Calculated properties

When spinel MnFe2O4 in Fd-3m is calculated with AM05, the a-axis lattice constant is 8.319 Å. Measurements on MnFe2O4 (Fd-3m) find a = 8.56 Å (H1_1 (spinel type), diffraction). We ran BLYP on Mo3Mn2O8 in P63mc, No. 186 and found that its a-axis lattice constant is 5.896 Å and its c-axis lattice parameter is 10.341 Å. Experiment gives it a = 5.798, c = 10.271 Å (single crystal, 300 K, single-crystal X-ray diffraction). When 1T-vanadium diselenide is calculated with r2SCANh, the a-axis lattice constant is 3.443 Å and the c-axis lattice parameter is 6.430 Å. Experiment gives it a = 3.36 Å (CdI2 type). When orthorhombic holmium orthoferrite is calculated with r2SCAN+D4, the a-axis lattice constant is 5.577 Å, the lattice constant b is 7.553 Å and the c-axis lattice parameter is 5.221 Å. Experiment gives it a = 5.582, b = 7.585, c = 5.268 Å (orthorhombic perovskite, 7 K, Pnma setting, powder X-ray diffraction, on the paper's own axes). When calcite-type cadmium carbonate is calculated with HSE06+D3, the a-axis lattice constant is 4.932 Å and the c-axis lattice parameter is 16.231 Å. In the lab, it shows a = 4.923, c = 16.287 Å (calcite type). When CsCl-type TlBr in Pm-3m is calculated with LDA, the a-axis lattice constant is 3.839 Å. Experiment gives it a = 3.986 Å (cubic, 298 K, asymmetric X-ray film method). When orthorhombic I in Cmce is calculated with r2SCAN+rVV10, the a-axis lattice constant is 7.337 Å, the lattice constant b is 4.545 Å and the c-axis lattice parameter is 9.757 Å. Experimentally, it has a = 7.27, b = 4.79, c = 9.793 Å (diffraction, on the paper's own axes). We ran r2SCANh on MgIn2S4 in Imma and found that its a-axis lattice constant is 7.645 Å, its lattice constant b is 7.560 Å and its c-axis lattice parameter is 10.702 Å.